Simulation summary

Fe(C3H6O)2(SCN)2 (space group P-1)
functional: r2SCAN+rVV10
electron DOS effective mass: 2.9 m₀
effective conduction band density of states (300 K): 1.2e+20 cm⁻³
separation between the lowest conduction band and the next one of the same spin: 0.49 eV
ΔE from CBM to opposite-spin CBM: 0.96 eV
effective mass (holes): 12 m₀
hole DOS effective mass: 11 m₀

CaZn$_{2}$(AsO$_{4}$)$_{2}$·4H$_{2}$O (space group No. 7)
functional: r²SCAN
electron DOS effective mass: 0.50 m₀
effective conduction band density of states (300 K): 9e+18 cm⁻³
gap to the next-higher conduction band: 1.23 eV
effective mass (holes): 26 m₀
hole DOS effective mass: 13 m₀
effective valence band density of states (300 K): 1.1e+21 cm⁻³

intermetallic Ti$_{5}$Rh$_{6}$Sn (space group No. 71)
functional: r²SCAN
net spin moment: 0.00 μ_B/atom

cesium lanthanum neptunium sulfide Cs$_{2}$LaNpS$_{4}$ (space group No. 164)
functional: r2SCAN+rVV10
ab-plane effective electron mass: 0.50 m₀
electron effective mass along c: 0.62 m₀

EuNi2Sb2 (space group I4/mmm)
functional: r²SCAN
density of states at the Fermi level with spin-orbit coupling: 0.68 per eV per atom

rubidium beryllium protactinium selenide RbBePaSe$_{4}$ (space group No. 11)
functional: r2SCAN+rVV10
average volume per atom: 26.4 Å³ per atom

calcium silver fluoride Ca$_{4}$Ag$_{3}$F$_{12}$ (space group No. 204)
functional: r²SCAN
4d orbital population per Ag atom (occupied states): 9.5
occupied Ag 4d band centre relative to E$_{F}$: -2.01 eV
2p orbital population per F atom (occupied states): 5.7
occupied F 2p band centre relative to E$_{F}$: -3.70 eV

Y5Ge4 (space group Cmce)
functional: r²SCAN
average volume per atom: 24.4 Å³ per atom
measured: Y5Ge4 (Pnma): volume = 24.04 Å³/atom (298 K, diffraction)

scandium platinum silicide Sc$_{2}$PtSi$_{3}$ (space group No. 69)
functional: r²SCAN
average Sc Bader charge: 1.63 e
average Pt Bader charge: -2.48 e
average Si Bader charge: -0.26 e

K$_{2}$Zn$_{3}$(SeO$_{3}$)$_{4}$ (space group No. 15)
functional: r²SCAN
average volume per atom: 16.1 Å³ per atom
measured: K2Zn3(SeO3)4 (P21/c): volume = 16.41 Å³/atom (273 K, diffraction)

lanthanum rhodium iridium phosphide LaRhIrP$_{2}$ (space group No. 129), 193Ir Mössbauer resonance
functional: r²SCAN
isomer shift at Ir nuclei with respect to a metallic Ir absorber: 0.58 mm/s

lead titanium oxide Pb$_{9}$TiO$_{11}$ (space group No. 75)
functional: r2SCAN+rVV10
6s orbital population per Pb atom (occupied states): 1.7
lead 6s band centre (filled states only, valence band top at zero): -6.24 eV
6p orbital population per Pb atom (occupied states): 1.2
lead 6p band centre (filled states only, valence band top at zero): -2.95 eV
3d orbital population per Ti atom (occupied states): 2.0
titanium 3d band centre (filled states only, valence band top at zero): -3.29 eV

ordered Mg$_{0.75}$Cd$_{0.25}$O (space group No. 47)
functional: r²SCAN
formation energy per atom: -2.46 eV/atom

intermetallic Mg$_{2}$PbBi$_{2}$ (space group No. 164)
functional: r2SCAN+rVV10 shifted to the HSE06 gap
ordinary index n$_{o}$ at 589 nm (E ⊥ c): 5.84
n (E ∥ c, λ = 589 nm): 7.78

rubidium copper plutonium oxide Rb$_{4}$CuPu$_{3}$O$_{12}$ (space group No. 1)
functional: r2SCAN+U
total m$_{s}$ (with SOC): 2.75 μB per formula unit

SrYAl6 (space group Pmm2)
functional: r²SCAN
stiffness matrix element C$_{11}$: 118 GPa
stiffness matrix element C$_{12}$: 40.6 GPa
stiffness matrix element C$_{13}$: 44.9 GPa
stiffness matrix element C$_{22}$: 78.7 GPa
stiffness matrix element C$_{23}$: 46.0 GPa
stiffness matrix element C$_{33}$: 87.4 GPa

Sc$_{3}$AsO$_{7}$ (space group No. 20)
functional: r²SCAN
stiffness matrix element C$_{11}$: 253 GPa
stiffness matrix element C$_{12}$: 92.9 GPa
stiffness matrix element C$_{13}$: 147 GPa
stiffness matrix element C$_{22}$: 383 GPa
stiffness matrix element C$_{23}$: 120 GPa
stiffness matrix element C$_{33}$: 374 GPa

C21H14BrClN2 (space group P-1)
functional: r2SCAN+rVV10
electron DOS effective mass: 6.8 m₀
effective conduction band density of states (300 K): 4.5e+20 cm⁻³
gap to the next-higher conduction band: 0.03 eV
effective mass (holes): 13 m₀
hole DOS effective mass: 8.4 m₀
effective valence band density of states (300 K): 6.1e+20 cm⁻³

calcium indium arsenide Ca$_{3}$In$_{2}$As$_{4}$ (space group No. 58)
functional: r2SCAN+rVV10
stiffness matrix element C$_{44}$: 45.0 GPa
stiffness matrix element C$_{55}$: 37.4 GPa
stiffness matrix element C$_{66}$: 26.4 GPa

VMnCo4Si2 (space group R-3m)
functional: r²SCAN
average interband ε₂ between 800 and 2500 nm: 20

intermetallic LaYPd$_{4}$ (space group No. 63)
functional: r²SCAN
average interband ε₂ between 800 and 2500 nm: 31

trizinc divanadate (space group No. 15)
functional: r²SCAN
shortest V–O bond length: 1.66 angstrom
shortest Zn–O bond length: 1.93 angstrom

rubidium barium cerium bromide RbBa$_{2}$CeBr$_{8}$ (space group No. 10)
functional: r2SCAN+U
energy offset ΔE to the next same-spin valence band: 0.93 eV
energy offset to the valence-band maximum of the other spin channel: 0.93 eV

sodium gadolinium tungsten oxide NaGd$_{2}$WO$_{6}$ (space group No. 12)
functional: r2SCAN+U
energy above hull (E$_{hull}$): 113 meV atom⁻¹
mass density: 7.71 g cm⁻³